Simulation summary

| Formula | Symmetry | Case | expt. | Method | Remark | Result |
|---|---|---|---|---|---|---|
| MgCd5S3Te3 | Pm | neutral missing S atom (v_S) (next to 2 Cd and 2 Mg), 24 atoms per supercell, pure elements as reference | - | PBEsol | doubtful: it includes the strain energy of another functional's geometry | defect formation enthalpy ΔHf 3.44 eV |
| β-MoB(001) | Cmcm | 7.7-Å-thick slab | - | r²SCAN | - | work function 4.21 eV |
| ordered ZnS0.5Te0.5 | R3m | neutral S-on-Te antisite defect (S_Te), 28 atoms per supercell, pure elements as reference | - | r²SCAN | - | defect formation enthalpy ΔHf -0.98 eV |
| rock-salt NaF | - | neutral interstitial H (H_i), supercell of 32 atoms, under fluorine-rich conditions | - | PBEsol | - | defect formation enthalpy ΔHf 2.96 eV |
| PdNiSi2 | Pmn21 | - | - | PBEsol | - | volume 13.2 Å^3/atom |
| antifluorite Li2S(110) | - | 10.1-Å-thick slab | - | PBEsol | - | VBM depth below vacuum 5.39 eV |
| Al2InGaTe2Se2 | C2 | - | - | PBEsol | - | ρ 5.246 g cm⁻³; mean nearest-neighbour distance 2.650 Å; unit cell dimension a 10.14 Å; b-axis length 8.115 Å; lattice parameter c 6.316 Å; angle β between the conventional lattice vectors a and c 127.5 deg |
| NaLi3Cu4O4 | Imm2 | - | - | PBEsol+U | - | hole conductivity effective mass (directional harmonic mean) 2.856 m_e |
| InGaPSb | R3m | neutral missing Ga atom (v_Ga), -0.75% biaxial strain in the (0001) plane of the ordered structure, 28-atom supercell | - | PBEsol | - | average outward displacement of the defect's nearest neighbors -0.411 Å; largest host-atom relaxation distance 0.452 Å |
| Cs2SnI6 double perovskite(111) | - | 20.9-Å-thick slab | Cs2SnI6 (Fm-3m): ionisation energy = 5.94 eV (powder, 300 K, UPS) | revPBE+D3(BJ) | - | VBM depth below vacuum 5.41 eV |
| ordered Zr0.25Ti0.75N(010) | C2/m | 6.1-Å-thick slab | - | PBE | - | mean nearest-neighbour distance 2.016 Å; film thickness t from the outermost nuclear positions 4.625 Å; smallest interatomic separation 1.934 Å |
| InGaSeTe | R3m | - | - | HSE06@PBE | doubtful: the step to a band edge, which was taken from another method's bands, may not hold here | calculated direct band gap 0.326 eV |
| MgZn3O4 | Pm-3m | neutral O vacancy (next to 2 Mg and 4 Zn), 32-atom cell | MgZn3O4 (alloy, P63mc): band gap = 3.83 eV (film, optical absorption) | PBEsol | - | calculated max. energy gap near EF 1.411 eV; calculated HOMO-LUMO gap 1.411 eV |
| Ru3Ga(100) | I4/mmm | 5.6-Å-thick slab | - | r²SCAN | - | work function 4.81 eV |
| FeTi2P2Cl2 | Cm | - | - | PBEsol | doubtful; without LO-TO splitting | maximum zone-center phonon frequency (no LO-TO splitting) 436 cm-1 |
| CuGaS2(11-20) | P3m1 | 3.7-Å-thick slab | - | PBEsol | - | mean nearest-neighbour distance 2.192 Å; film thickness t from the outermost nuclear positions 2.565 Å; smallest interatomic separation 2.169 Å |
| ZnInAlO4 | R3m | - | - | WC | - | calculated band gap 1.79 eV |
| NiAl4(110) | I4/m | 17.3-Å-thick slab | - | MACE-MPA-0 (machine-learned potential) | - | surface energy γ 0.49 J m-2 |
| HfZrCrN3 | I4mm | (110) surface, 4.5 Å film | - | PBE | - | surface energy γ 1.26 J m-2 |
| PtCoO2 | R-3m | neutral missing Pt atom (v_Pt), 28 atoms per supercell, pure elements as reference | - | PBE | - | defect formation enthalpy ΔHf 1.57 eV |
| Ge | I4/mmm | (110) surface, 12.2 Å film, hydrogen-capped | - | AM05 | - | calculated direct band gap 0.823 eV |
| ordered Ge0.5Si0.5O2 | P-421m | - | - | HSEsol | - | calculated band gap 4.96 eV |
| LaYO3 | P3m1 | neutral La vacancy, 30-atom cell | - | PBEsol | - | calculated max. energy gap near EF 4.101 eV; calculated HOMO-LUMO gap 0.000 eV |
| CsKMnH6 | F-43m | - | - | r²SCAN | - | highest spin moment of any atom 3.149 Bohr magnetons |